Calculated properties

formula & space group & case & theory & remark & result & experiment \\
\hline
ordered HfS$_{1.5}$Se$_{0.5}$ & - & sheet & HSE03 & - & calculated largest spacing between adjacent energy levels near the Fermi level 1.509 eV; calculated E$_{gap}$ (HOMO-LUMO) 1.509 eV & - \\
Y$_{3}$O$_{4}$Br & Cmcm & - & DFT-HSE06 & - & calculated largest spacing between adjacent energy levels near the Fermi level 5.818 eV; calculated E$_{gap}$ (HOMO-LUMO) 5.818 eV & - \\
Sn$_{4}$Ge$_{4}$SSe$_{7}$ & Pm & neutral Sn-site vacancy (V$_{\mathrm{Sn}}$) (site 2 of 3), 32-atom cell & r²SCAN0 & - & calculated largest spacing between adjacent energy levels near the Fermi level 1.249 eV; calculated E$_{gap}$ (HOMO-LUMO) 1.249 eV & - \\
RbLiTe & P4/nmm & neutral H interstitial, 48-atom cell & DFT-HSE06 & - & calculated largest spacing between adjacent energy levels near the Fermi level 2.100 eV; calculated E$_{gap}$ (HOMO-LUMO) 0.993 eV; cell spin magnetic moment 1 μ_B & - \\
ordered Mg$_{0.5}$Zn$_{0.5}$O & Pmma & Hg-on-Zn substitution (Hg$_{\mathrm{Zn}}$) (site 1 of 2), 1 in 8 & DFT-HSE06 & - & calculated largest spacing between adjacent energy levels near the Fermi level 3.181 eV; calculated E$_{gap}$ (HOMO-LUMO) 3.181 eV & Mg0.5Zn0.5O (alloy): band gap = 4.5 eV (film, metastable solid solution) \\
Ca3Mn6S2I16 & P1 & far pair & rVV10 & - & calculated largest spacing between adjacent energy levels near the Fermi level 0.388 eV; calculated E$_{gap}$ (HOMO-LUMO) 0.000 eV & - \\
In4Ga3Sb7 & R3 & - & DFT-HSE06 & - & calculated largest spacing between adjacent energy levels near the Fermi level 0.424 eV; calculated E$_{gap}$ (HOMO-LUMO) 0.424 eV & - \\
cubic tin telluride & - & Mo-on-Sn substitution (Mo$_{\mathrm{Sn}}$), 1 in 16 & LC-ωPBE & doubtful & calculated largest spacing between adjacent energy levels near the Fermi level 2.783 eV; calculated E$_{gap}$ (HOMO-LUMO) 2.783 eV & undoped SnTe (NaCl type, Fm-3m): band gap = 0.18 eV (at L) \\
HfV2WO10 & P4 & Si substituting for V, 1 in 4 & M06 & doubtful: the moment doesn't fit the electron count, so bands are partly filled on this k-mesh & calculated largest spacing between adjacent energy levels near the Fermi level 2.336 eV; calculated E$_{gap}$ (HOMO-LUMO) 0.000 eV; cell spin magnetic moment 0.500 μ_B; largest single-site spin moment (m$_{max}$) 0.260 μ_B & - \\
Ba$_{2}$CN$_{2}$BrI & Cm & neutral Ba-site vacancy (V$_{\mathrm{Ba}}$) (site 2 of 2), 28-atom cell & DFT-PBEsol & - & calculated largest spacing between adjacent energy levels near the Fermi level 3.745 eV; calculated E$_{gap}$ (HOMO-LUMO) 0.065 eV & - \\
Ga$_{3}$In$_{5}$Se$_{5}$S$_{3}$ & P3m1 & neutral S antisite on the Ga site (S$_{\mathrm{Ga}}$) (site 3 of 3), 48-atom cell & r²SCAN+D3(BJ) & - & calculated largest spacing between adjacent energy levels near the Fermi level 0.577 eV; calculated E$_{gap}$ (HOMO-LUMO) 0.059 eV & - \\
B$_{5}$P$_{2}$As$_{2}$Sb & R3m & - & WC & - & calculated largest spacing between adjacent energy levels near the Fermi level 0.353 eV; calculated E$_{gap}$ (HOMO-LUMO) 0.353 eV & - \\
ordered Mg$_{0.375}$Cd$_{0.625}$Se & Pm & S-on-Se substitution (S$_{\mathrm{Se}}$) (site 6 of 6), 1 in 16 & DFT-HSE06 & - & calculated largest spacing between adjacent energy levels near the Fermi level 2.294 eV; calculated E$_{gap}$ (HOMO-LUMO) 2.294 eV & - \\
magnesium cyanamide & R$\bar{3}$m & - & DFT-HSE06 & - & calculated largest spacing between adjacent energy levels near the Fermi level 5.091 eV; calculated E$_{gap}$ (HOMO-LUMO) 5.091 eV & - \\
Al$_{2}$Ga$_{2}$AsSb$_{3}$ & Pm & Te-on-As substitution (Te$_{\mathrm{As}}$) (next to 1 Al and 3 Ga), 1 in 4 & DFT-r2SCAN & - & calculated largest spacing between adjacent energy levels near the Fermi level 0.764 eV; calculated E$_{gap}$ (HOMO-LUMO) 0.000 eV & - \\
Sr2H2BrI & P4mm & Cl substituting for Br, 1 in 4 & AM05 & - & calculated largest spacing between adjacent energy levels near the Fermi level 3.417 eV; calculated E$_{gap}$ (HOMO-LUMO) 3.417 eV & - \\
CoSb2O6 & P-31m & neutral Co-on-Sb antisite, 27-atom cell & B3PW91 & not the ground state; doubtful & calculated largest spacing between adjacent energy levels near the Fermi level 1.435 eV & undoped CoSb2O6 (P42/mnm): optical gap = 1.82 eV (powder, UV-visible spectroscopy) \\
Nb$_{6}$Mg$_{3}$O$_{11}$ & P$\bar{3}$m1 & Al-on-Mg substitution (Al$_{\mathrm{Mg}}$) (6-fold site), 1 in 6 & r²SCAN+rVV10 & - & calculated largest spacing between adjacent energy levels near the Fermi level 0.277 eV; calculated E$_{gap}$ (HOMO-LUMO) 0.000 eV & - \\
wurtzite MgTe & P63mc & Ru substituting for Mg, 1 in 18 & DD-PBE0 & - & calculated largest spacing between adjacent energy levels near the Fermi level 1.621 eV; calculated E$_{gap}$ (HOMO-LUMO) 1.621 eV; cell spin magnetic moment 2 μ_B; largest single-site spin moment (m$_{max}$) 1.447 μ_B & undoped MgTe (β, wurtzite, P63mc): band gap = 3.49 eV (direct) \\
AlPS$_{2}$Se$_{2}$ & P222 & neutral S antisite on the Se site (S$_{\mathrm{Se}}$), 24-atom cell & DD-r²SCANH & - & calculated largest spacing between adjacent energy levels near the Fermi level 3.406 eV; calculated E$_{gap}$ (HOMO-LUMO) 3.406 eV & - \\
skippenite (Bi$_{2}$Se$_{2}$Te) & R$\bar{3}$m & Ca-on-Bi substitution (Ca$_{\mathrm{Bi}}$), 1 in 14 & r²SCAN+rVV10 & - & calculated largest spacing between adjacent energy levels near the Fermi level 1.183 eV; calculated E$_{gap}$ (HOMO-LUMO) 0.000 eV & undoped Bi2Se2Te (alloy, R-3m): band gap = 0.25 eV (ARPES at 10-80 K) \\
SnHgAg$_{2}$S$_{4}$ & Pmn2$_{1}$ & - & evGW0@r²SCAN & - & calculated largest spacing between adjacent energy levels near the Fermi level 0.590 eV; calculated E$_{gap}$ (HOMO-LUMO) 0.590 eV & band gap = 1.32 eV (wurtzite-stannite) \\
HfK$_{2}$H$_{6}$ & P-62m & rubidium-on-potassium substitution, x_Rb = 16.7% & DFT-r2SCAN & - & calculated largest spacing between adjacent energy levels near the Fermi level 4.193 eV; calculated E$_{gap}$ (HOMO-LUMO) 4.193 eV & - \\
MgZn2O3 & P21/m & Cd substituting for Zn (site 2 of 2), 1 in 8 & GW (G0W0 from HSE06) & - & calculated largest spacing between adjacent energy levels near the Fermi level 3.941 eV; calculated E$_{gap}$ (HOMO-LUMO) 3.941 eV & MgZn2O3 (alloy, P63mc): band gap = 3.99 eV (film, optical transmission) \\